With revPBE, we obtain for Ga6P5As (P3m1) ((0001) plane strained biaxially by -1%) an average volume per atom of 21.8 A^3/atom.

Calculations on intermetallic HfVRe (Imma) with PET-MAD-S 1.6 (machine-learned potential) yield an average volume per atom of 16.5 A^3/atom.

Calculations on HgGeSe2 (Pmn21) ((001) plane strained biaxially by +2.4%) with SCAN (remark: doubtful: it relaxed to a cell whose proportions differ from the given one's by over 8%) yield an average volume per atom of 26.1 A^3/atom.

With DFT (PBE), we obtain for Mg6SiSnGe (Imm2) an average volume per atom of 23.2 A^3/atom.

With DFT (PBE), we obtain for intermetallic W6Mo (Fmmm) an average volume per atom of 16.2 A^3/atom.

With SevenNet-l3i5 (machine-learned potential), we obtain for intermetallic PtCu (P-6m2) an average volume per atom of 14.0 A^3/atom.

Calculations on Ge2ScGaTe5 (P3m1) with rev-vdW-DF2 yield an average volume per atom of 27.9 A^3/atom.

With SevenNet-0 (machine-learned potential), we obtain for the strontium ruthenium oxide SrRuO3 (Imma) an average volume per atom of 12.6 A^3/atom. Experiment gives SrRuO3 (Pnma) a volume of 12.08 Å³/atom (diffraction).

Calculations on Ge3Hf3N8 (C2) with PET-OMat-S (machine-learned potential) yield an average volume per atom of 12.8 A^3/atom.

With DFT (PBEsol), we obtain for intermetallic Fe6PtAu (P4/mmm) an average volume per atom of 12.6 A^3/atom.

With PET-OMat-S (machine-learned potential), we obtain for ordered Ga1.5Al0.5O3 (Cm) ((001) plane strained biaxially by +3%) an average volume per atom of 11.1 A^3/atom.

With DFT (PBE), we obtain for ordered SrHf0.5Ti0.5O3 (P4/mmm) (at a pressure of 8 GPa) an average volume per atom of 12.6 A^3/atom.

Calculations on AlB2-type VB2 with rSCAN yield an average volume per atom of 7.8 A^3/atom. When it is measured, the volume is 7.82 Å³/atom (diffraction).

With SevenNet-0 (machine-learned potential), we obtain for the niobium tungsten oxide Nb3WO8 (C2/m) (-0.75% uniaxial deformation along [010]) (remark: doubtful: it relaxed to a cell whose proportions differ from the given one's by over 8%) an average volume per atom of 12.4 A^3/atom.

With PBE+D3(BJ), we obtain for the gallium aluminum arsenide GaAl2As3 (I-4m2) an average volume per atom of 22.9 A^3/atom.

With PET-OMat-S (machine-learned potential), we obtain for AgAsO2 (C2) (+1% uniaxial deformation along [001]) an average volume per atom of 17.5 A^3/atom.

Calculations on HgZn5S4Se2 (Cm) ((001) plane strained biaxially by +0.5%) with Stillinger-Weber (force field) yield an average volume per atom of 21.9 A^3/atom.

Calculations on the rhodium sulfide Rh2S3 (R-3c) (at a pressure of 3 GPa) with DFT (PBE) yield an average volume per atom of 16.2 A^3/atom. Measurements on Rh2S3 (Pbcn) at ambient pressure find a volume of 15.54 Å³/atom (diffraction).

Calculations on Ni20B6Sn3 (Fm-3m) (-1.5% uniaxial deformation along [111]) with DFT (r2SCAN) yield an average volume per atom of 10.2 A^3/atom. When unstrained Ni20B6Sn3 (Fm-3m) is measured, the volume is 10.26 Å³/atom (diffraction).

With DFT (PBEsol), we obtain for the strontium titanium oxide SrTiO3 (P4mm) an average volume per atom of 11.8 A^3/atom. Experiment gives SrTiO3 (Pm-3m) a volume of 11.91 Å³/atom (diffraction).

Calculations on intermetallic MoCr2Sn6 (C222) with PET-OMat-S (machine-learned potential) (remark: not the ground state) yield an average volume per atom of 21.3 A^3/atom.

With Stillinger-Weber (force field), we obtain for ordered ZnS0.5Se0.5 (P3m1) ((0001) plane strained biaxially by -3.6%) an average volume per atom of 20.5 A^3/atom.

Calculations on InAlN2 (R-3m) (+0.5% biaxial strain in the (0001) plane) with CHGNet 0.3.0+D3(BJ) (machine-learned potential) yield an average volume per atom of 10.6 A^3/atom.

With DFT (PBEsol), we obtain for the cesium gold thallium iodide Cs2AuTlI6 (P4/mmm) (at a pressure of 2 GPa) an average volume per atom of 38.3 A^3/atom.

Calculations on CsPdIn (F-43m) (at 1.5 GPa) with MS2 yield an average volume per atom of 31.4 A^3/atom.

With SevenNet-0 (machine-learned potential), we obtain for ordered Hf0.5Zr0.5WNb (Imm2) an average volume per atom of 19.5 A^3/atom.

Calculations on ordered Sn0.75Si0.25 (P3m1) with DFT (PBEsol) yield an average volume per atom of 30.7 A^3/atom.

Calculations on ZrSi2O6 (C222) (at 1.5 GPa) with DFT (r2SCAN) yield an average volume per atom of 16.8 A^3/atom.

Calculations on the copper oxide CuO (P42/mmc) with MACE-MPA-0 (machine-learned potential) yield an average volume per atom of 11.2 A^3/atom. Experiment gives CuO (C2/c) a volume of 9.85 Å³/atom (diffraction).

With DFT (PBEsol), we obtain for ordered Ba0.5Sr0.5HfS3 (P-6m2) an average volume per atom of 23.7 A^3/atom.

With PET-OMat-S (machine-learned potential), we obtain for intermetallic BaMnPbBi (Imm2) (+3.6% uniaxial deformation along [001]) (remark: doubtful: it relaxed to a cell whose proportions differ from the given one's by over 8%) an average volume per atom of 33.8 A^3/atom.

Calculations on Mo3Si5C8 (P3m1) ((10-10) plane strained biaxially by +2%) with DFT (r2SCAN) yield an average volume per atom of 11.6 A^3/atom.